formula & space group & system & functional & remark & result & observed \\
\hline
NbAs & No. 109 & shear strain of +3.38% between the [001] and [110] directions & DFT (r2SCAN) & - & nearest-neighbor distance averaged over all atoms 2.608 Å; minimum first-shell coordination distance d_min of Nb 2.608 Å; d_max from Nb to its first coordination shell 2.645 Å & - \\
SnInCa & No. 194 & - & DFT (PBEsol) & - & V/N 26.1 Å³ per atom & - \\
Nb2S5 & No. 62 & - & MACE-MPA-0 (machine-learned potential) & - & softest optical mode frequency at q = 0 (negative if unstable) -42.13 1/cm & - \\
Sn3GaIn4Zr8 & No. 139 & - & vdW-DF3-opt2 & - & calculated band gap 0.00 eV & - \\
RuZrTi2N4 & No. 187 & at 3 gigapascals & optB88-vdW & - & DOS within ~0.2 eV of E_F 0.680 states/eV per atom & - \\
Ba2AsVN4 & P4mm & on the lattice of Ba2PVN4 & DFT (r2SCAN) & - & DOS within ~0.2 eV of E_F 0.188 states/eV per atom & - \\
SnHfO4 & No. 12 & - & DFT (r2SCAN) & - & D_calc 7.017 g/cm³; nearest-neighbor distance averaged over all atoms 1.986 Å; unit-cell edge length a 13.03 Å; lattice constant b 3.961 Å; c 6.934 Å; interaxial angle β in the conventional cell 107.2 deg & - \\
CBr3F3Ge & C2/m & at 3 GPa & HSE06+D3 & - & V/N 20.5 Å³ per atom & - \\
YCrFeCoC & Pmmm & -3% biaxial strain in the (001) plane & HISS & - & net magnetic moment μ 1.04 μB/atom & - \\
GaAu4Ca2Ge3 & No. 115 & in the unit cell of Ba2Au4GaGe3 & DFT (r2SCAN) & - & DOS within ~0.2 eV of E_F 0.440 states/eV per atom & - \\
AlB2NSb2 & No. 156 & - & hybrid DFT (HSE06) & - & bulk elastic modulus 118 GPa & - \\
SnAl2MgO6 & No. 164 & at 4.5 gigapascals & SCAN+rVV10 & - & V/N 10.5 Å³ per atom & - \\
USiS & P4/nmm & - & DFT (r2SCAN) & - & DOS within ~0.2 eV of E_F 0.972 states/eV per atom; spin polarization P close to the Fermi level 81.70 %; max. atomic spin moment m_s 2.211 Bohr magnetons & - \\
Y3CoTe & P21/m & - & DFT (r2SCAN) & - & unit-cell edge length a 8.147 Å; lattice constant b 3.901 Å; c 8.513 Å; D_calc 5.785 g/cm³; nearest-neighbor distance averaged over all atoms 2.858 Å; interaxial angle β in the conventional cell 105.9 deg & - \\
Sr2TeSe2 & No. 139 & at 2 gigapascals & LAK & - & V/N 30.6 Å³ per atom & - \\
C16F8I2 & No. 14 & - & DD-r2SCANH & - & calculated band gap 4.00 eV & - \\
MgGe6 & Cmcm & - & PET-OMat-S (machine-learned potential) & - & E_f 0.13 eV atom⁻¹ & - \\
Cr2NiS4 & No. 12 & - & PET-OMat-S (machine-learned potential) & - & V/N 15.7 Å³ per atom & - \\
GaAu4Mg3 & No. 123 & - & DFT (PBEsol) & - & D_calc 11.26 g/cm³; nearest-neighbor distance averaged over all atoms 2.811 Å; unit-cell edge length a 3.288 Å; c 12.69 Å; avg. 1NN shell distance (Au site) 2.931 Å & - \\
Cu4GeSb3 & No. 221 & - & DFT (r2SCAN) & without LO-TO splitting & highest phonon wavenumber at q = 0 (without LO–TO splitting) 184 1/cm & - \\
wadsleyite (Mg2SiO4) & No. 74 & +3.6% biaxial strain in (001), no Poisson relaxation & DFT (r2SCAN) & - & strain energy E_s 30.23 meV per atom; direction-averaged in-plane stress σ_ip (positive for tension) 13.15 GPa & - \\
ZrNaPO5 & No. 15 & - & BLYP & - & calculated E_g^dir 4.128 eV & - \\
TlKO & No. 12 & - & hybrid DFT (HSE06) & - & V/N 24.0 Å³ per atom & volume = 23.41 Å³/atom (diffraction) \\
Zn2Si2P3As & No. 5 & - & DFT (PBEsol) & - & E_f -0.28 eV atom⁻¹ & - \\
CaAg2GeS4 & I-42m & -1% uniaxial strain along [001] & DFT (PBEsol) & - & V/N 20.7 Å³ per atom & - \\
Cu2UGe2 & No. 129 & - & PET-OMat-S (machine-learned potential) & - & bulk elastic modulus 105 GPa & - \\
Sc3SbIn2F14 & No. 44 & at 5 gigapascals & CHGNet 0.3.0 (machine-learned potential) & - & V/N 14.6 Å³ per atom & - \\
SnV & No. 198 & - & DFT (r2SCAN) & - & V/N 17.7 Å³ per atom & - \\
Zn4HgS2Te3 & No. 160 & - & DFT (PBEsol) & - & softest optical mode frequency at q = 0 (negative if unstable) 19.17 1/cm & - \\
ordered In0.5Al0.5S & No. 166 & - & optB88-vdW & - & DOS within ~0.2 eV of E_F 0.064 states/eV per atom; Voigt–Reuss–Hill shear modulus 26.60 GPa; Young's modulus (Voigt–Reuss–Hill average) 69.08 GPa; C11 106.5 GPa; C12 33.03 GPa; C13 31.14 GPa & - \\
Ti3TaMn4 & C2/m & - & r2SCAN+rVV10 & - & V/N 13.2 Å³ per atom & - \\
Ag2CaSe4 & No. 88 & at 3 gigapascals & DFT (r2SCAN) & - & V/N 23.1 Å³ per atom & - \\